DFT results

At the PET-MAD-S 1.6 (machine-learned potential) level, vacancy-ordered double perovskite Rb$_2$SnBr$_6$ (+1.5% biaxial strain in the (001) plane) shows an energy relative to the unstrained cell of 0.494 meV/atom and a mean in-plane stress, positive in tension of 0.160 GPa.
According to r2SCAN, RbKCdS$_2$ in I$\bar{4}$m2 has an energy of formation of -0.89 eV/atom.
At the HSE06 level, CuAlSnSe$_4$ in I$\bar{4}$ (-2% biaxial strain in the (001) plane) shows a strain normal to the (001) plane of 1.890 %.
At the PET-MAD-S 1.6 (machine-learned potential) level, Sr$_4$Te$_3$ in R$\bar{3}$m (-2% uniaxial strain along [11-20]) (remark: without LO-TO splitting) shows a top optical phonon of 159 cm-1.
At the TM level, Cu3PSe4 in P-43m shows a density of states within about 0.2 eV of the Fermi level of 0.309 states/eV per atom.
At the r2SCAN+D3(BJ)-ATM level, AlGa2NAs2 in Imm2 (+1.5% uniaxial strain along [100]) (remark: doubtful: the gap is so narrow that the bands may be crossed or inverted) shows a computed band gap of 0.14 eV.
According to PBEsol, Ag$_2$SnCdCl$_6$ in R3 has a lowest optical phonon at the zone centre (negative if imaginary) of 39.97 cm⁻¹, a mean electronic relative permittivity of 4.734 and a long-wavelength refractive index (mean over directions) of 2.176.
At the r2SCAN level, CaMgGa$_2$Al in I$\bar{4}$m2 shows a volume of 20.8 Å³/atom.
According to HSE06, Tl$_2$HSBr in P2$_1$/m (-1% uniaxial strain along [100]) has a computed smallest direct gap of 2.504 eV.
In the lab, PtSe2 (P-3m1) shows a volume of 20.18 Å³/atom (diffraction). According to r2SCAN, PtSe2 in Fd-3m has a volume of 23.9 Å³/atom.
At the r2SCAN level, Y6BiO12 in R-3 (-1.6% uniaxial strain along [0001]) shows a density of states within about 0.4 eV of the Fermi level of 0.572 states/eV per atom, an energy relative to the unstrained cell of 2.397 meV/atom and a uniaxial stress, positive in tension of -3.469 GPa.
At the MACE-MPA-0 (machine-learned potential) level, Zr2TaC2N in I4/mmm shows a bulk modulus of 286 GPa.
According to LDA, La$_2$CoSn in R3m has an energy of formation of -0.24 eV/atom.
At the r2SCAN level, HfCoNiSi$_3$ in R3m (-1% biaxial strain in the (0001) plane) shows a lowest optical phonon at the zone centre (negative if imaginary) of 119.9 cm⁻¹.
At the HSE06 level, MnTe in F$\bar{4}$3m (on the lattice of MgTe) shows a net moment of 2.50 μB/atom.
According to r2SCAN, BaGa in R-3m (+1.5% uniaxial strain along [11-20]) (remark: without LO-TO splitting) has a top optical phonon of 211 cm-1.
According to PBEsol, SrAu5 in F-43m has a bulk modulus of 115 GPa.
According to PET-MAD-S 1.6 (machine-learned potential), LaAuGa2Al4 in P4/mmm has a bulk modulus of 93 GPa.
Measurements on CuAu (P4/mmm) find a formation enthalpy of -18 kJ/mol (320 K). At the HSE06 level, CuAu in P-3m1 shows an energy of formation of 0.02 eV/atom.
At the HSE06 level, ZrRu2Si in Fm-3m (at 3 GPa) shows a computed smallest direct gap of 1.004 eV.
According to HSE06, SrTiPt2Ga in I-4m2 (-0.5% biaxial strain in the (001) plane) has a computed band gap of 0.00 eV.
According to rSCAN, TiRuSi$_2$ in Pmn2$_1$ (remark: doubtful: it includes the strain energy of another functional's geometry) has an energy of formation of -0.60 eV/atom.
At the PBEsol level, Ag$_2$BC$_2$ in I4/mmm (on the lattice of Mg2BC2) shows a mean distance to the nearest neighbour of 1.784 Å and a mean distance from the Ag site to its 5 nearest neighbours of 2.309 Å.
According to PBEsol, Tl$_4$InBr$_3$I$_2$ in C2/m has an energy of formation of -0.78 eV/atom.
According to MN12-SX, HfZrS2Se2 in Cm (+3% uniaxial strain along [010]) has a computed band gap of 1.56 eV.
At the HISS level, Nb2Mn3Sn in R-3m (on the lattice of Nb2Mn3Ge) shows a computed band gap of 0.00 eV.
At the OFR2 level, KNa$_2$P in R3m shows an energy of formation of -0.32 eV/atom.
At the BLYP level, Hf$_2$Ta$_2$Al$_3$ in P6/mmm shows a density of states within about 0.2 eV of the Fermi level of 0.732 states/eV per atom.
At the PET-OMAD-S (machine-learned potential) level, Cd$_4$Hg$_2$Se$_4$TeS in Cm shows a transverse speed of sound in a polycrystal of 1.481 km/s and an elastic Debye temperature of 162.4 K.
At the r2SCAN level, LaPtSb in Cmcm shows a density of states within about 0.4 eV of the Fermi level of 0.383 states/eV per atom and a highest zone-centre vibration of the computed cell of 193.3 cm⁻¹.
According to PBEsol, MnRh$_2$Sn in I4/mmm has a longitudinal speed of sound in a polycrystal of 5.274 km/s, a transverse speed of sound in a polycrystal of 2.648 km/s and an elastic Debye temperature of 359.8 K.
Experimentally, WOCl4 (I4) has a volume of 23.94 Å³/atom (diffraction). At the HSE06+D3(BJ) level, WOCl4 in P-1 shows a volume of 23.7 Å³/atom.